When titanyl chloride (P4/mmm, no. 123) is calculated with LDA, the theoretical density is 2.725 g/cm3, the avg. NN distance rNN is 2.097 Å, the unit cell dimension a is 4.752 Å, the c-axis lattice parameter is 3.636 Å and the ⟨dNN⟩ (Cl site, 2-fold coordination) is 2.376 Å. When TiOCl2 (cubic) is measured, the density is 2.44 g/cm³ (X-ray diffraction).
We ran LDA on Rb2OsBr6 (Fm-3m, no. 225) and found that its net spin moment is 0.22 μ_B/atom.
When ThNi2H2 (P6/mmm, no. 191) is calculated with GGA-PBEsol, the min. optical phonon freq. at Γ (imag. as negative) is 112.6 cm⁻¹.
When cesium scandium molybdate (P-3m1, no. 164) is calculated with r²SCAN, the electron band mass is 1.16 m₀.
We ran LAK on P4S5 (P21/m) (remark: doubtful) and found that its electron band mass is 0.89 m₀.
We ran GGA-PBE on olivine lithium cobalt phosphate (+1.5% [010] uniaxial strain) and found that its largest single-site spin moment (m_max) is 2.486 μB, its energy difference ΔE with respect to the unstrained lattice is 0.687 meV atom⁻¹ and its uniaxial stress (+ tensile, − compressive) is 1.504 GPa. In the lab, unstrained LiCoPO4 (olivine, Pnma) shows an ordered moment of 3.35 μB (for Co).
When NiVAsO6 (Cc, no. 9) is calculated with GGA-PBEsol, the theoretical density is 4.136 g/cm3, the avg. NN distance rNN is 1.719 Å, the unit cell dimension a is 9.910 Å, the lattice parameter b is 8.844 Å, the c-axis lattice parameter is 5.467 Å and the cell angle beta (conventional cell) is 109.9 °.
We ran GGA-PBE on tricobalt tetraselenide (Fd-3m, no. 227) (in the unit cell of Co3S4) and found that its calculated bandgap energy is 0.00 eV.
When IrCo (P63/mmc, no. 194) (biaxial ε∥ = +3.6%, (0001) plane) is calculated with rSCAN (remark: not the ground state), the largest single-site spin moment (m_max) is 2.236 μB.
When A-gadolinium oxide (biaxial ε∥ = +1%, (0001) plane) is calculated with GGA-PBEsol (remark: doubtful), the electron band mass is 3.07 m₀.
We ran PET-MAD-S 1.6 (machine-learned potential) on Ta2MoCN2 (Amm2) and found that its min. optical phonon freq. at Γ (imag. as negative) is 175.9 cm⁻¹.
We ran PET-OMat-S (machine-learned potential) on TaVC2 (P4/mmm, no. 123) and found that its heat of formation is -0.52 eV per atom.
We ran LDA on ordered Sn0.4375Si0.5625 (R3m, no. 160) (biaxial ε∥ = -3%, (0001) plane) and found that its energy difference ΔE with respect to the unstrained lattice is 21.50 meV atom⁻¹ and its average in-plane normal stress (+ tensile, − compressive) is -4.453 GPa.
We ran SevenNet-0 (machine-learned potential) on Fe5Co3 (Cmmm, no. 65) (biaxial ε∥ = +1.5%, (001) plane) (remark: doubtful: it relaxed to a cell whose proportions differ from the given one's by over 8%) and found that its energy difference ΔE with respect to the unstrained lattice is 3.800 meV atom⁻¹ and its average in-plane normal stress (+ tensile, − compressive) is 3.694 GPa.
We ran r²SCAN on Ba2ZrSnO6 (Fm-3m, no. 225) and found that its cell volume per atom is 14.5 Å3/atom.
We ran GGA-PBEsol on Si2GeSb4 (P21/m) and found that its DOS near EF (about ±0.4 eV) is 0.351 states/eV per atom.
When a 2D sheet of ordered MoS1.5Se0.5 is calculated with r²SCAN, the unit cell dimension a is 3.216 Å, the lattice parameter b is 5.567 Å, the avg. NN distance rNN is 2.424 Å, the z_max − z_min of the atomic positions is 3.259 Å, the shortest Se–neighbor distance in the first coordination shell is 2.527 Å and the distance from Se to its farthest first-shell neighbor is 2.532 Å.
We ran PET-MAD-S 1.6 (machine-learned potential) on Ir3Ge7 (Im-3m, no. 229) (+1% [001] uniaxial strain) and found that its cell volume per atom is 16.6 Å3/atom.
We ran LDA on tungsten trisulfide (P4/ncc, no. 130) and found that its relative energy vs. the P4/nmm polymorph is -316.7 meV atom⁻¹.
When Zr2W2C3 (R3m, no. 160) is calculated with r²SCAN, the DOS near EF (about ±0.2 eV) is 0.416 states/eV per atom.
We ran GGA-PBE on Cd2SnGeO6 (R3, no. 146) (biaxial ε∥ = +1.6%, (0001) plane) (remark: doubtful) and found that its reciprocal of the direction-averaged inverse hole effective mass is 3.070 m₀ and its energy difference ΔE with respect to the unstrained lattice is 5.802 meV atom⁻¹.
When ordered Si0.5Ge0.5 (P21/m, no. 11) (biaxial ε∥ = -2%, (001) plane) is calculated with r²SCAN, the cell volume per atom is 20.7 Å3/atom.
When RuNiGe4 (R-3m) (-1% biaxial strain in the (10-10) plane) is calculated with r²SCAN, the calculated bandgap energy is 0.00 eV.
When Sc3AlN4 (P21/m) is calculated with r²SCAN, the cell volume per atom is 10.7 Å3/atom.